| compound | space group | case | functional | remark | result | lab value |
|---|---|---|---|---|---|---|
| alpha-CF4 | C2/c | P = 2 GPa | HSE06+D3 | - | lattice constant a 8.121 Å; lattice constant b 4.051 Å; lattice constant c 7.873 Å; density 2.576 g/cm³; mean distance to the nearest neighbour 1.324 Å; shortest distance from C to its first shell of neighbours 1.323 Å | CF4 (C2/c): a = 8.435, b = 4.32, c = 8.48 Å (diffraction, on the paper's own axes) |
| W4AuGeC2 | P-6m2 | - | PBEsol+SOC | - | density of states within about 0.2 eV of the Fermi level 0.570 states/eV per atom | - |
| InCr4NiSe8 | F-43m | uniaxial strain ε = +0.75% along [001] | BEEF-vdW | doubtful | magnetic moment 0.78 μB per atom | - |
| PbCdSe2 | P3m1 | P = 6 GPa | hybrid DFT (HSE06) | - | electron effective mass 0.69 electron masses | - |
| C6H4ClNO2 | P-1 | P = 1.5 GPa | r2SCAN+D3(BJ)-ATM | - | computed band gap 3.53 eV | - |
| SrNi2Ga2 | Fddd | - | MACE-MPA-0 (machine-learned potential) | - | lowest optical phonon at the zone centre (negative if imaginary) 53.62 cm⁻¹ | - |
| ordered Ba1.5Sr0.5Ti2O5 | I4/mmm | - | MACE-MPA-0 (machine-learned potential) | - | elastic constant C44 52.09 GPa; Poisson's ratio (Hill average) 0.276; longitudinal speed of sound in a polycrystal 6.046 km/s; transverse speed of sound in a polycrystal 3.363 km/s; elastic Debye temperature 454.7 K | - |
| MnIr4CuCd2 | P4/mmm | - | GAM | doubtful | volume 15.8 Å³ per atom | - |
| PdAuIn2 | P-3m1 | - | LAK | - | volume 23.4 Å³ per atom | - |
| cubic perovskite RbUO3 | - | - | TM | - | largest spin moment on one atom 1.063 μB | ordered moment = 0.2 μB (for U, low-temperature neutron powder diffraction) |
| WTaCo3Ir | R3m | - | hybrid DFT (HSE06) | - | computed band gap 0.00 eV | - |
| Sn2BiAsSe2S3 | Cm | - | DFT-PBEsol | - | formation energy -0.30 eV per atom | - |
| CsOsF6 | R-3m | uniaxial strain ε = -0.5% along [1-100] | rVV10 | - | computed band gap 1.37 eV | - |
| Mn3Ge | Pm-3m | +3% shear, axes [001] and [110] | DFT (r2SCAN) | - | density of states within about 0.2 eV of the Fermi level 0.612 states/eV per atom; mean Fermi velocity 2.731 10⁵ m/s; spin polarisation near the Fermi level -37.77 %; largest spin moment on one atom 3.105 μB | Mn3Ge (P63/mmc): ordered moment = 2.2 μB (for Mn, give or take 0.1, at 10 K, by polarised neutron diffraction, on a single crystal) |
| Ta3Ir4Al | P4/mmm | - | hybrid DFT (HSE06) | - | computed band gap 0.00 eV | - |
| WCo3Al2 | P4/mmm | - | PBEsol+DMFT | - | largest lasting moment of a d shell in the paramagnet 0.173 μB; largest instantaneous moment of a d shell 1.401 μB; mass enhancement of the quasiparticles 1.368 | - |
| ZrTiV3Ir | R3m | - | DFT (r2SCAN) | - | computed band gap 0.00 eV | - |
| Cu2SnTe3 | Cm | Cm configuration | WC | - | density of states within about 0.4 eV of the Fermi level 0.410 states/eV per atom | - |
| C16H48Ge4Ga2P2 | P-1 | - | GW (G0W0 from PBE) | - | computed band gap 5.94 eV | - |
| NbWMn2 | Pm-3m | - | MACE-MPA-0 (machine-learned potential) | - | transverse speed of sound in a polycrystal 2.653 km/s; elastic Debye temperature 369.5 K | - |
| CrAl | Fd-3m | - | PBEsol+DMFT | - | largest lasting moment of a d shell in the paramagnet 0.258 μB; largest instantaneous moment of a d shell 2.106 μB; mass enhancement of the quasiparticles 1.407 | - |
| antiperovskite Sr3GeO | Pnma | +1.5% (001) biaxial strain, out-of-plane dimension fixed | CHGNet 0.3.0+D3(BJ) (machine-learned potential) | - | energy relative to the unstrained cell 3.757 meV/atom; mean in-plane stress, positive in tension 1.540 GPa | - |
| Ge3Pb4C3 | R3m | - | DFT (r2SCAN) | - | formation energy 0.68 eV per atom | - |
| CaInSn | P63/mmc | P = 0.5 GPa | HISS | doubtful | density of states within about 0.2 eV of the Fermi level 0.253 states/eV per atom | - |
| tetragonal CHN | I4mm | at 0.5 GPa | DFT (LDA) | - | computed band gap 5.91 eV | - |
| AgPd5AlGa | I4mm | using the MgPd5AlGa cell parameters | AM05 | - | density of states within about 0.2 eV of the Fermi level 0.376 states/eV per atom | - |
| ordered In0.75Al0.25As0.5Sb0.5 | P-4m2 | using the In3AlP2Sb2 cell parameters | CAM-B3LYP | - | computed band gap 3.29 eV | - |
| Ni2CoGaO6 | R3 | +3% (0001) biaxial strain, out-of-plane dimension fixed | DFT (r2SCAN) | - | largest spin moment on one atom 1.487 μB; energy relative to the unstrained cell 26.45 meV/atom; mean in-plane stress, positive in tension 15.00 GPa | - |
| HfTe5 | Cmcm | uniaxial strain ε = +1.5% along [001] | r2SCAN+D3(BJ) | doubtful | lattice constant b 14.72 Å | HfTe5 (Cmcm): a = 3.971, b = 14.499, c = 13.729 Å (295 K, powder diffraction, on the paper's own axes) |
| Cd7Cu | Cmmm | - | HISS | - | computed band gap 0.00 eV | - |
| HgZn2SeTe2 | C222 | - | hybrid DFT (HSE06) | - | formation energy -0.40 eV per atom | - |
| AlTeS | P21/c | +4.5% shear, axes [010] and [001] | DFT (r2SCAN) | - | mean distance to the nearest neighbour 2.482 Å; shortest distance from S to its first shell of neighbours 2.408 Å; longest distance from S to its first shell of neighbours 2.428 Å | - |